Calculated properties

## RuO2 in P42/mnm
DFT (r2SCAN) results
spin contribution to the Ru magnetic moment: 0.76 μ_B

## zinc-blende BeSe, at the r2SCAN geometry
HISS results
calculated smallest direct gap: 5.95 eV
lab value: smallest direct gap = 5.5 eV (zincblende, direct gap at zone centre)

## rhombohedral TaAgO3 in R3c, at the r2SCAN geometry
r2SCANh results
calculated smallest direct gap: 3.27 eV

## bütschliite K2CaC2O6
vdW-DF2 results
incompressibility: 51 GPa
lab value: bulk modulus = 46.9 GPa (single crystal, 295 K, single-crystal and powder synchrotron XRD in a diamond anvil cell)